Relaxed structures from a DFT study of B on Se's site in Bi2Se3 (R-3m)

They can include metastable forms and reference structures, such as a clean host or a free molecule. Learned potentials proposed many of the starting structures, and made any amorphous part.

A periodic cell (BBi20Se29, atomic moments summing to 0.7 μB), relaxed in r2SCAN+rVV10 with forces of up to 0.11 eV/Å left:
50
Lattice="-10.3616 3.5894 0 -4.1447 -4.7858 -9.76 -6.217 -5.9823 9.76" pbc="T T T"
Bi -8.387 -2.395 -7.869
Bi -12.572 -2.405 -7.445
Se -14.619 -3.754 -6.259
Se -6.334 -3.543 -6.345
Se -10.399 -3.625 -6.235
Se -13.416 -0.492 -5.189
Se -8.21 -4.739 -3.567
Se -16.539 -4.858 -3.52
Se -12.427 -4.799 -3.502
Se -10.283 -1.186 -3.538
Se -6.235 -1.211 -3.533
B -14.27 -1.046 -3.523
Bi -5.864 -5.8 -2.402
Bi -4.086 -2.488 -2.156
Bi -12.466 -2.281 -2.204
Bi -14.537 -6.017 -1.985
Bi -10.249 -5.966 -1.971
Bi -18.646 -5.955 -1.89
Bi -8.241 -2.365 -1.913
Bi -10.332 1.237 -1.921
Se -10.347 -3.622 -0.066
Se -6.15 -3.589 -0.074
Se -16.616 -7.165 -0.04
Se -8.312 -7.183 -0.034
Se -14.524 -3.612 0.013
Se -12.432 0.009 -0.037
Se -4.142 0.022 0.032
Se -12.288 -7.25 0.126
Se -8.274 0.107 0.077
Bi -16.425 -4.656 1.717
Bi -8.265 -4.783 1.802
Bi -10.364 -1.26 1.85
Bi -6.223 -1.218 1.836
Bi -2.126 -1.194 1.849
Bi -12.385 -4.762 1.928
Bi -14.459 -1.124 1.911
Bi -10.442 -8.34 1.951
Se -6.165 -5.962 3.39
Se -14.51 -5.896 3.411
Se -8.283 -2.415 3.412
Se -10.319 -5.948 3.458
Se -12.417 -2.382 3.469
Se -4.134 -2.366 3.472
Se -8.188 -7.133 6.222
Se -14.487 -3.599 6.29
Se -10.349 -3.621 6.272
Se -6.218 -3.606 6.265
Bi -12.422 -4.786 7.834
Bi -8.24 -4.819 7.843
Se -16.556 -2.401 9.755

A periodic cell (BBi20Se29, charge +2, atomic moments summing to 0.7 μB), relaxed in r2SCAN+rVV10:
50
Lattice="-10.3616 3.5894 0 -4.1447 -4.7858 -9.76 -6.217 -5.9823 9.76" pbc="T T T"
Bi -12.455 -2.391 -7.891
Bi -8.32 -2.372 -7.862
Se -6.15 -3.606 -6.296
Se -14.508 -3.528 -6.279
Se -10.382 -3.547 -6.306
Se -12.443 0.048 -6.318
Se -12.496 -5.039 -3.708
Se -10.179 -1.01 -3.705
Se -16.607 -4.73 -3.496
Se -8.312 -4.744 -3.503
Se -6.212 -1.177 -3.494
Bi -11.899 -2.698 -2.354
Bi -10.36 -6.06 -1.99
Bi -14.567 -5.984 -2.021
Bi -6.204 -5.857 -1.952
Bi -8.231 -2.345 -1.967
Bi -10.392 1.256 -2.015
Bi -18.664 -5.953 -1.948
Bi -4.216 -2.475 -1.924
B -13.651 -1.683 -1.103
Se -8.23 -7.079 -0.103
Se -14.413 -3.267 -0.122
Se -12.644 -0.245 -0.113
Se -4.18 -0.066 -0.075
Se -12.446 -7.161 -0.035
Se -16.557 -7.143 0.014
Se -10.377 -3.572 0
Se -6.29 -3.559 0.02
Se -8.345 0.018 0.002
Bi -10.385 -8.356 1.823
Bi -12.419 -4.761 1.906
Bi -8.332 -4.783 1.925
Bi -6.262 -1.152 1.911
Bi -16.624 -4.778 1.988
Bi -10.389 -1.217 1.969
Bi -2.089 -1.158 1.977
Bi -14.59 -1.138 2.186
Se -14.515 -5.961 3.449
Se -10.443 -5.986 3.449
Se -12.463 -2.385 3.546
Se -8.329 -2.373 3.47
Se -4.169 -2.274 3.55
Se -6.324 -5.976 3.576
Se -6.227 -3.63 6.247
Se -8.383 -7.211 6.264
Se -14.555 -3.564 6.265
Se -10.427 -3.572 6.258
Bi -12.471 -4.774 7.847
Bi -8.346 -4.798 7.814
Se -6.252 -5.963 9.722

A periodic cell (BBi20Se29, charge +5), relaxed in r2SCAN+rVV10:
50
Lattice="-10.3616 3.5894 0 -4.1447 -4.7858 -9.76 -6.217 -5.9823 9.76" pbc="T T T"
Bi -12.259 -2.286 -7.864
Bi -8.242 -2.283 -7.764
Se -14.507 -3.515 -6.29
Se -10.286 -3.503 -6.264
Se -6.178 -3.538 -6.208
Se -12.446 0.048 -6.205
B -14.535 -4.212 -4.44
Se -16.263 -4.586 -3.631
Se -12.793 -4.631 -3.637
Se -6.189 -1.084 -3.483
Se -8.215 -4.737 -3.448
Se -10.42 -1.206 -3.431
Bi -10.232 -6.058 -1.97
Bi -8.251 -2.282 -1.955
Bi -18.796 -6.119 -1.907
Bi -4.139 -2.158 -1.88
Bi -10.403 1.211 -1.944
Bi -14.478 -6 -1.768
Bi -6.268 -5.804 -1.722
Bi -12.346 -2.254 -1.662
Se -8.238 -7.022 -0.23
Se -10.266 -10.662 -0.108
Se -12.365 -7.116 -0.056
Se -10.475 -3.497 -0.083
Se -4.121 -0.06 -0.061
Se -6.258 -3.532 0.032
Se -12.42 0.052 0.035
Se -8.31 0.068 0.027
Se -16.591 -7.119 0.082
Se -14.545 -3.546 0.09
Bi -10.355 -1.248 1.913
Bi -6.295 -1.121 1.948
Bi -10.358 -8.353 2.05
Bi -12.433 -4.749 1.995
Bi -14.496 -1.168 1.974
Bi -2.248 -1.124 1.977
Bi -16.537 -4.744 2.059
Bi -8.236 -4.734 2.078
Se -10.359 -5.936 3.53
Se -12.423 -2.358 3.507
Se -8.291 -2.339 3.541
Se -4.178 -2.289 3.502
Se -14.518 -5.942 3.573
Se -6.212 -5.91 3.57
Se -14.563 -3.602 6.216
Se -6.174 -3.592 6.225
Se -8.328 -7.128 6.27
Se -10.404 -3.497 6.286
Bi -8.309 -4.686 7.747
Bi -12.506 -4.69 7.781

A periodic cell (BBi20Se29, charge +4, atomic moments summing to 0.6 μB), relaxed in r2SCAN+rVV10:
50
Lattice="-10.3616 3.5894 0 -4.1447 -4.7858 -9.76 -6.217 -5.9823 9.76" pbc="T T T"
Bi -12.264 -2.299 -7.839
Bi -8.24 -2.316 -7.778
Se -14.508 -3.515 -6.283
Se -10.296 -3.509 -6.238
Se -6.154 -3.525 -6.231
Se -12.445 0.061 -6.208
B -14.517 -4.197 -4.429
Se -16.247 -4.554 -3.609
Se -12.786 -4.628 -3.611
Se -6.21 -1.134 -3.478
Se -8.189 -4.722 -3.445
Se -10.442 -1.19 -3.44
Bi -10.407 1.208 -1.951
Bi -18.789 -6.1 -1.879
Bi -10.165 -6.052 -1.906
Bi -8.295 -2.297 -1.944
Bi -4.167 -2.32 -1.91
Bi -14.48 -6.01 -1.758
Bi -6.082 -5.695 -1.828
Bi -12.488 -2.192 -1.734
Se -8.185 -7.01 -0.21
Se -10.264 -10.662 -0.091
Se -10.519 -3.464 -0.091
Se -12.382 -7.126 -0.047
Se -4.118 -0.061 -0.037
Se -12.429 0.06 0.045
Se -8.314 0.073 0.041
Se -16.593 -7.129 0.089
Se -14.54 -3.529 0.08
Se -6.249 -3.515 0.052
Bi -10.361 -1.267 1.902
Bi -10.32 -8.328 1.996
Bi -12.44 -4.755 1.98
Bi -8.264 -4.732 2.018
Bi -14.507 -1.156 1.986
Bi -6.287 -1.114 1.952
Bi -2.25 -1.101 1.966
Bi -16.542 -4.741 2.053
Se -10.359 -5.93 3.517
Se -6.243 -5.896 3.55
Se -12.43 -2.367 3.511
Se -8.295 -2.348 3.527
Se -4.172 -2.277 3.512
Se -14.521 -5.941 3.557
Se -14.552 -3.601 6.242
Se -8.344 -7.166 6.276
Se -6.176 -3.586 6.265
Se -10.406 -3.514 6.296
Bi -12.497 -4.738 7.793
Bi -8.328 -4.731 7.766

A periodic cell (BBi20Se29, charge +3), relaxed in r2SCAN+rVV10 with forces of up to 0.15 eV/Å left:
50
Lattice="-10.3616 3.5894 0 -4.1447 -4.7858 -9.76 -6.217 -5.9823 9.76" pbc="T T T"
B -11.534 -2.887 -8.257
Bi -8.133 -2.29 -8.003
Se -10.263 -3.662 -6.708
Se -6.197 -3.54 -6.32
Bi -12.663 -2.253 -6.175
Se -15.017 -3.785 -6.064
Se -8.394 -4.614 -3.595
Se -16.821 -4.962 -3.481
Se -12.56 -4.793 -3.508
Se -14.563 -1.149 -3.504
Se -6.263 -1.136 -3.514
Se -10.411 -1.024 -3.471
Bi -18.827 -6.02 -1.991
Bi -14.502 -5.97 -1.973
Bi -6.316 -5.994 -2.047
Bi -10.36 -5.909 -1.99
Bi -8.296 -2.362 -1.995
Bi -4.154 -2.337 -1.968
Bi -10.398 1.289 -2.022
Bi -12.524 -2.326 -1.893
Se -12.456 -7.061 -0.115
Se -8.321 -7.125 -0.121
Se -6.254 -3.657 -0.143
Se -14.612 -3.543 -0.129
Se -10.394 -3.53 -0.061
Se -12.479 0.018 -0.059
Se -4.186 0.027 -0.081
Se -16.904 -7.388 0.348
Se -8.263 0.452 0.321
Bi -6.287 -1.361 1.702
Bi -8.312 -4.781 1.829
Bi -12.495 -4.721 1.825
Bi -10.36 -8.32 1.876
Bi -16.613 -4.756 1.902
Bi -14.504 -1.222 1.881
Bi -10.413 -1.176 1.925
Bi -2.144 -1.201 1.937
Se -10.461 -6.004 3.339
Se -14.53 -5.94 3.405
Se -6.234 -5.913 3.415
Se -8.31 -2.388 3.403
Se -4.181 -2.32 3.378
Se -12.45 -2.409 3.451
Se -18.721 -5.438 3.606
Se -8.29 -7.093 6.245
Se -14.54 -3.597 6.178
Se -6.233 -3.539 6.184
Se -10.273 -3.66 6.258
Bi -12.467 -4.783 7.802
Bi -8.293 -4.741 7.78

A periodic cell (BBi20Se29, charge +3), relaxed in r2SCAN+rVV10:
50
Lattice="-10.3616 3.5894 0 -4.1447 -4.7858 -9.76 -6.217 -5.9823 9.76" pbc="T T T"
Bi -12.481 -2.409 -7.896
Bi -8.324 -2.433 -7.933
Se -10.499 -3.605 -6.443
Se -14.523 -3.657 -6.306
Se -6.641 -3.79 -6.19
Se -12.127 -0.242 -6.196
Se -8.357 -4.877 -3.554
Se -16.558 -4.97 -3.535
Se -12.484 -4.825 -3.549
Se -14.611 -1.301 -3.527
Se -10.341 -1.179 -3.51
Se -6.221 -1.233 -3.515
Bi -10.393 -6.026 -2.078
Bi -10.347 1.112 -2.071
Bi -6.246 -5.975 -2.017
Bi -8.286 -2.443 -1.963
Bi -4.166 -2.426 -1.96
Bi -14.489 -5.994 -1.944
Bi -12.457 -2.448 -1.917
Se -16.64 -7.203 -0.081
Se -6.219 -3.661 -0.127
Se -14.526 -3.614 -0.101
Se -10.372 -3.644 -0.123
Se -8.266 -0.062 -0.107
Se -12.414 -0.034 -0.081
Se -4.116 -0.05 -0.114
Se -8.702 -7.47 0.176
Se -12.123 -7.448 0.19
B -10.403 -7.791 1.078
Bi -14.514 -1.267 1.824
Bi -10.37 -1.224 1.833
Bi -6.232 -1.237 1.76
Bi -16.572 -4.861 1.9
Bi -8.287 -4.772 1.911
Bi -12.43 -4.745 1.862
Bi -2.093 -1.239 1.924
Bi -10.409 -8.337 3.424
Se -14.471 -6.015 3.382
Se -6.217 -6.002 3.417
Se -12.446 -2.395 3.396
Se -8.242 -2.396 3.377
Se -4.081 -2.429 3.356
Se -10.378 -5.515 3.592
Se -8.294 -7.289 6.136
Se -14.456 -3.709 6.107
Se -6.191 -3.64 6.075
Se -10.186 -3.667 6.32
Bi -8.185 -4.919 7.639
Bi -14.498 -1.355 7.58
Bi -12.408 -4.85 7.816

A periodic cell (BBi20Se29, charge +1), relaxed in r2SCAN+rVV10 with forces of up to 0.11 eV/Å left:
50
Lattice="-10.3616 3.5894 0 -4.1447 -4.7858 -9.76 -6.217 -5.9823 9.76" pbc="T T T"
Bi -12.47 -2.421 -7.969
Bi -8.325 -2.437 -7.945
Se -10.467 -3.599 -6.47
Se -14.528 -3.646 -6.355
Se -6.613 -3.794 -6.229
Se -12.126 -0.262 -6.22
Se -8.322 -4.903 -3.56
Se -12.451 -4.818 -3.571
Se -16.565 -4.926 -3.459
Se -14.575 -1.298 -3.531
Se -10.344 -1.278 -3.487
Se -6.213 -1.218 -3.533
Bi -6.215 -6.07 -2.063
Bi -10.391 -6.024 -2.098
Bi -14.532 -5.991 -2.005
Bi -12.394 -2.444 -1.967
Bi -8.306 -2.433 -2
Bi -10.333 1.311 -2.009
Bi -4.183 -2.434 -1.949
Se -16.657 -7.203 -0.078
Se -10.358 -3.666 -0.127
Se -6.198 -3.634 -0.099
Se -8.306 -0.063 -0.092
Se -12.434 -0.036 -0.07
Se -4.13 -0.042 -0.115
Se -14.533 -3.602 -0.044
Se -8.673 -7.457 0.161
Se -12.076 -7.442 0.174
B -10.37 -7.804 1.074
Bi -6.215 -1.243 1.743
Bi -14.519 -1.259 1.799
Bi -10.365 -1.21 1.819
Bi -16.57 -4.855 1.882
Bi -8.268 -4.759 1.898
Bi -12.435 -4.728 1.859
Bi -2.089 -1.246 1.859
Se -4.087 -2.414 3.342
Bi -10.382 -8.338 3.418
Se -14.473 -6.012 3.381
Se -6.23 -6.006 3.411
Se -12.459 -2.396 3.397
Se -8.238 -2.392 3.376
Se -10.351 -5.508 3.575
Se -14.515 -3.676 6.107
Se -6.222 -3.687 6.12
Se -8.294 -7.261 6.168
Se -10.268 -3.616 6.375
Bi -8.007 -5.026 7.784
Bi -12.384 -4.783 7.759
Bi -14.831 -1.512 7.807

A periodic cell (BBi20Se29, charge +2, atomic moments summing to 0.5 μB), relaxed in r2SCAN+rVV10:
50
Lattice="-10.3616 3.5894 0 -4.1447 -4.7858 -9.76 -6.217 -5.9823 9.76" pbc="T T T"
Bi -12.488 -2.412 -7.955
Bi -8.324 -2.437 -7.938
Se -10.49 -3.596 -6.469
Se -14.53 -3.643 -6.336
Se -6.622 -3.798 -6.214
Se -12.125 -0.261 -6.219
Se -8.342 -4.886 -3.559
Se -12.471 -4.814 -3.564
Se -16.594 -4.971 -3.464
Se -14.6 -1.308 -3.529
Se -10.352 -1.204 -3.484
Se -6.214 -1.228 -3.526
Bi -10.396 -6.024 -2.092
Bi -14.508 -5.993 -1.962
Bi -6.239 -6.018 -2.03
Bi -8.296 -2.432 -1.981
Bi -4.174 -2.433 -1.954
Bi -10.334 1.22 -2.037
Bi -12.432 -2.442 -1.935
Se -16.64 -7.205 -0.082
Se -10.366 -3.656 -0.126
Se -6.213 -3.65 -0.117
Se -14.529 -3.608 -0.076
Se -8.283 -0.064 -0.101
Se -12.427 -0.035 -0.076
Se -4.127 -0.045 -0.118
Se -8.68 -7.455 0.167
Se -12.094 -7.443 0.182
B -10.379 -7.798 1.073
Bi -14.514 -1.26 1.813
Bi -10.367 -1.217 1.829
Bi -6.221 -1.239 1.758
Bi -16.569 -4.858 1.892
Bi -8.278 -4.766 1.907
Bi -12.435 -4.738 1.86
Bi -2.08 -1.234 1.87
Se -4.069 -2.418 3.34
Bi -10.392 -8.338 3.42
Se -14.473 -6.017 3.383
Se -6.224 -6.004 3.415
Se -12.451 -2.395 3.401
Se -8.242 -2.393 3.383
Se -10.369 -5.51 3.583
Se -8.293 -7.278 6.149
Se -14.481 -3.699 6.098
Se -6.204 -3.668 6.095
Se -10.204 -3.654 6.37
Bi -8.096 -4.973 7.709
Bi -14.664 -1.44 7.695
Bi -12.394 -4.823 7.79

A periodic cell (BBi20Se29, charge +3), relaxed in r2SCAN+rVV10 with forces of up to 0.10 eV/Å left:
50
Lattice="-10.3616 3.5894 0 -4.1447 -4.7858 -9.76 -6.217 -5.9823 9.76" pbc="T T T"
Bi -12.531 -2.402 -8.082
Bi -8.45 -2.306 -7.982
Se -10.505 -3.509 -6.467
Se -5.856 -3.768 -6.216
Se -14.537 -3.209 -6.222
Se -12.767 -0.214 -6.203
B -14.499 -1.193 -5.609
Se -12.401 -4.782 -3.558
Se -8.32 -4.805 -3.569
Se -6.219 -1.17 -3.58
Se -16.645 -4.879 -3.495
Se -14.504 -1.214 -3.523
Se -10.348 -1.164 -3.499
Bi -18.802 -6.063 -2.029
Bi -6.351 -6.054 -1.987
Bi -14.493 -5.993 -2.027
Bi -10.38 -6.026 -2.035
Bi -12.293 -2.395 -2.02
Bi -8.226 -2.39 -2.003
Bi -4.144 -2.263 -1.985
Bi -10.377 1.351 -1.941
Se -8.242 -7.195 -0.1
Se -6.192 -3.605 -0.085
Se -12.443 -0.005 -0.057
Se -8.321 -0.025 -0.058
Se -4.173 -0.001 -0.104
Se -16.517 -7.184 0.024
Se -12.443 -7.164 -0.029
Se -14.557 -3.63 0.047
Se -10.38 -3.526 -0.011
Bi -2.073 -1.195 1.693
Bi -10.357 -8.365 1.76
Bi -16.427 -4.644 1.806
Bi -10.362 -1.355 1.786
Bi -6.251 -1.21 1.844
Bi -12.405 -4.83 1.934
Bi -8.19 -4.808 1.87
Bi -14.43 -1.145 1.898
Se -10.3 -6.078 3.372
Se -14.524 -5.991 3.419
Se -6.157 -5.932 3.441
Se -8.304 -2.434 3.405
Se -4.063 -2.294 3.365
Se -12.39 -2.399 3.451
Se -8.284 -7.138 6.196
Se -14.556 -3.607 6.161
Se -6.228 -3.612 6.176
Se -10.317 -3.63 6.284
Bi -12.459 -4.77 7.721
Bi -8.187 -4.85 7.83

A periodic cell (BBi38Se56, charge +3), relaxed in r2SCAN+rVV10:
95
Lattice="-4.1447 9.5717 -9.76 -14.5063 3.5894 0 -4.1447 11.9646 9.76" pbc="T T T"
Bi -12.45 12.019 -7.904
Bi -16.565 11.944 -7.813
Bi -8.352 11.927 -7.774
Se -14.589 10.768 -6.384
Se -4.131 7.163 -6.283
Se -10.456 10.784 -6.303
Se -12.418 14.379 -6.303
Se -8.277 14.379 -6.283
Bi -18.667 15.636 -6.238
Se -6.601 10.563 -6.085
Se -16.248 14.148 -6.135
Se -10.424 5.947 -3.48
Se -16.595 9.588 -3.487
Se -12.447 9.566 -3.474
Se -4.178 9.572 -3.452
Se -10.365 13.189 -3.472
Se -6.21 13.161 -3.465
Se -16.572 16.744 -3.469
Se -12.422 16.757 -3.476
Se -8.262 16.845 -3.462
Se -6.116 5.909 -3.417
Se -8.427 9.491 -3.424
Se -14.462 13.16 -3.442
Bi -14.517 8.405 -2.013
Bi -8.263 19.1 -1.998
Bi -8.263 4.734 -1.872
Bi -4.114 4.843 -1.917
Bi -10.378 8.402 -1.874
Bi -6.226 8.373 -1.866
Bi -16.551 12.001 -1.914
Bi -12.418 11.974 -1.912
Bi -8.309 12.001 -1.918
Bi -18.65 15.543 -1.915
Bi -14.479 15.564 -1.933
Bi -10.374 15.563 -1.912
Bi -6.15 15.56 -1.892
Bi -16.536 19.146 -1.941
Bi -12.43 19.136 -1.918
Se -10.373 3.648 -0.034
Se -6.246 3.593 -0.016
Se -8.29 7.173 -0.005
Se -4.157 7.191 -0.039
Se -14.508 10.752 -0.039
Se -10.332 10.757 -0.017
Se -6.24 10.753 -0.035
Se -8.261 14.349 -0.037
Se -16.56 14.358 -0.013
Se -12.402 14.358 -0.024
Se -18.639 17.943 -0.025
Se -14.469 17.957 -0.003
Se -10.332 17.962 -0.021
Se -20.718 21.53 -0.035
Se -16.533 21.544 -0.009
Se -12.408 21.546 -0.008
Se -1.73 3.354 0.295
Se -12.828 6.939 0.25
B -14.519 6.605 1.168
Bi -6.207 5.999 1.927
Bi -12.425 9.648 1.943
Bi -8.299 9.552 1.932
Bi -4.179 9.609 1.897
Bi -6.223 13.149 1.914
Bi -14.507 13.16 1.88
Bi -10.304 13.166 1.915
Bi -16.558 16.742 1.911
Bi -12.407 16.702 1.873
Bi -8.284 16.755 1.902
Bi -18.675 20.282 1.861
Bi -14.532 20.354 1.869
Bi -10.346 5.973 1.962
Bi -16.583 9.645 1.953
Bi -10.425 20.318 1.982
Se -16.609 12.009 3.432
Se -12.386 11.99 3.439
Se -14.472 15.541 3.431
Se -6.202 15.543 3.442
Se -12.375 19.115 3.443
Se -16.572 19.156 3.42
Se -10.376 8.391 3.481
Se -6.205 8.381 3.466
Se -8.265 11.961 3.469
Se -10.326 15.538 3.458
Se -18.634 15.56 3.453
Se -14.5 8.911 3.657
Se -6.217 10.734 6.211
Se -16.524 14.31 6.207
Se -18.659 17.961 6.176
Se -14.463 10.823 6.339
Se -10.342 10.765 6.277
Se -12.395 14.345 6.304
Se -8.178 14.316 6.316
Bi -16.56 16.695 7.643
Bi -6.187 13.097 7.673
Bi -10.34 13.118 7.861
Bi -14.459 13.181 7.861

A periodic cell (BBi38Se56, charge +3), relaxed in r2SCAN+rVV10:
95
Lattice="-4.1447 9.5717 -9.76 -14.5063 3.5894 0 -4.1447 11.9646 9.76" pbc="T T T"
Bi -16.608 11.953 -8.034
Bi -8.463 12.043 -7.907
Bi -12.49 11.988 -7.832
Se -14.644 10.81 -6.37
Se -10.411 10.8 -6.294
Se -12.431 14.413 -6.298
Se -8.291 14.388 -6.277
Se -4.169 7.58 -6.185
Se -5.89 10.588 -6.185
Se -16.945 14.168 -6.22
B -4.164 9.583 -5.585
Se -10.385 5.977 -3.524
Se -6.236 5.955 -3.477
Se -16.554 9.551 -3.49
Se -12.443 9.581 -3.49
Se -8.329 9.619 -3.476
Se -4.125 9.597 -3.49
Se -14.472 13.176 -3.465
Se -10.338 13.197 -3.473
Se -6.233 13.212 -3.479
Se -16.566 16.813 -3.466
Se -12.435 16.788 -3.467
Se -8.311 16.875 -3.413
Bi -8.373 4.808 -2.037
Bi -10.416 8.373 -1.973
Bi -6.237 8.36 -1.978
Bi -10.362 15.602 -1.956
Bi -6.231 15.628 -1.978
Bi -4.108 4.798 -1.946
Bi -14.492 8.367 -1.949
Bi -16.42 11.917 -1.886
Bi -8.268 11.947 -1.949
Bi -12.378 12.007 -1.926
Bi -14.495 15.583 -1.903
Bi -18.631 15.741 -1.893
Bi -16.542 19.194 -1.909
Bi -12.425 19.16 -1.918
Bi -8.274 19.32 -1.848
Se -14.52 10.771 -0.054
Se -10.366 3.625 0.029
Se -2.113 3.621 -0.001
Se -12.415 7.186 0.007
Se -8.32 7.171 0.04
Se -4.183 7.216 -0.038
Se -6.213 10.746 -0.046
Se -10.352 10.765 -0.01
Se -16.591 14.358 -0.043
Se -12.431 14.361 0.002
Se -18.655 17.943 -0.045
Se -10.363 17.939 0.03
Se -14.494 17.967 0.001
Se -20.737 21.52 0.001
Se -16.591 21.567 0.021
Se -12.471 21.58 0.023
Se -6.156 3.579 0.112
Se -8.287 14.45 0.093
Bi -14.542 6.025 1.742
Bi -10.188 6.092 1.814
Bi -10.446 20.313 1.795
Bi -16.614 9.595 1.891
Bi -12.397 9.564 1.911
Bi -4.128 9.58 1.912
Bi -8.247 9.654 1.932
Bi -10.42 13.12 1.939
Bi -14.529 13.174 1.912
Bi -8.316 16.576 1.853
Bi -16.581 16.742 1.907
Bi -12.45 16.739 1.928
Bi -18.674 20.348 1.919
Bi -14.548 20.351 1.929
Bi -6.176 6.056 1.988
Bi -6.187 13.118 1.951
Se -14.524 8.293 3.357
Se -10.339 8.404 3.438
Se -6.201 8.441 3.495
Se -12.467 11.945 3.474
Se -16.582 11.965 3.463
Se -8.282 11.986 3.493
Se -18.62 15.548 3.478
Se -14.517 15.54 3.454
Se -10.369 15.515 3.46
Se -6.221 15.507 3.457
Se -16.607 19.149 3.451
Se -12.412 19.174 3.482
Se -14.499 10.8 6.283
Se -10.337 10.796 6.289
Se -6.192 10.797 6.305
Se -16.602 14.365 6.299
Se -12.443 14.369 6.276
Se -18.663 17.917 6.277
Se -8.209 14.324 6.374
Bi -14.491 13.163 7.831
Bi -10.335 13.167 7.817
Bi -6.085 13.11 7.897
Bi -16.757 16.649 7.913

A periodic cell (BBi38Se56, charge -1, atomic moments summing to 1.1 μB), relaxed in r2SCAN+rVV10:
95
Lattice="-4.1447 9.5717 -9.76 -14.5063 3.5894 0 -4.1447 11.9646 9.76" pbc="T T T"
Bi -16.773 12.068 -8.048
Bi -12.481 11.932 -7.828
Bi -8.316 11.967 -7.848
Se -4.146 7.221 -6.357
Se -6.179 10.743 -6.36
Se -14.593 10.811 -6.377
Se -16.623 14.333 -6.365
Se -10.354 10.762 -6.293
Se -12.445 14.352 -6.302
Se -8.292 14.353 -6.293
Se -6.219 5.984 -3.474
Se -16.575 9.573 -3.468
Se -12.447 9.571 -3.474
Se -8.283 9.572 -3.475
Se -4.143 9.575 -3.474
Se -14.509 13.163 -3.461
Se -10.352 13.162 -3.466
Se -6.218 13.169 -3.471
Se -16.572 16.751 -3.458
Se -12.433 16.757 -3.46
Se -10.439 5.946 -3.419
Se -8.289 16.859 -3.384
Bi -8.319 4.805 -1.948
Bi -4.143 4.75 -1.937
Bi -14.505 8.392 -1.92
Bi -10.367 8.354 -1.947
Bi -6.203 8.372 -1.929
Bi -16.585 11.97 -1.917
Bi -12.415 11.976 -1.918
Bi -8.28 11.957 -1.924
Bi -14.496 15.55 -1.91
Bi -18.651 15.57 -1.92
Bi -10.322 15.583 -1.931
Bi -6.237 15.585 -1.932
Bi -12.435 19.146 -1.913
Bi -16.574 19.154 -1.911
Bi -12.596 4.691 -1.74
Bi -8.278 19.352 -1.721
Se -10.338 3.583 0
Se -6.217 3.596 -0.005
Se -2.085 3.61 -0.002
Se -12.422 7.202 -0.005
Se -8.291 7.185 -0.008
Se -4.149 7.193 0.007
Se -14.51 10.774 -0.007
Se -10.362 10.777 -0.005
Se -6.212 10.768 -0.001
Se -12.435 14.349 0.002
Se -16.588 14.36 -0.003
Se -8.288 14.353 0.003
Se -18.651 17.937 -0.009
Se -14.508 17.941 0.002
Se -10.377 17.924 0
Se -20.713 21.517 0
Se -16.584 21.53 -0.002
Se -12.459 21.543 -0.005
Bi -14.518 5.766 1.711
Bi -10.195 20.436 1.733
Bi -10.364 5.981 1.909
Bi -6.221 5.973 1.907
Bi -16.56 9.54 1.929
Bi -12.478 9.543 1.93
Bi -8.301 9.575 1.907
Bi -4.147 9.556 1.915
Bi -14.518 13.17 1.921
Bi -10.382 13.15 1.914
Bi -6.214 13.157 1.915
Bi -8.293 16.734 1.916
Bi -16.595 16.757 1.926
Bi -12.433 16.773 1.945
Bi -14.48 20.323 1.94
Bi -18.651 20.374 1.926
Se -14.511 8.269 3.381
Se -12.361 19.182 3.413
Se -10.365 8.369 3.458
Se -6.226 8.374 3.456
Se -16.581 11.959 3.466
Se -12.445 11.965 3.463
Se -8.29 11.961 3.458
Se -18.655 15.556 3.47
Se -14.519 15.556 3.472
Se -10.352 15.556 3.471
Se -6.223 15.556 3.465
Se -16.577 19.145 3.47
Se -14.505 10.772 6.289
Se -10.352 10.775 6.296
Se -12.446 14.366 6.282
Se -6.175 10.792 6.362
Se -8.213 14.321 6.356
Se -16.617 14.382 6.354
Se -18.647 17.905 6.356
Bi -14.48 13.159 7.842
Bi -10.313 13.196 7.816
Bi -6.013 13.052 8.055
B -4.157 11.972 9.752
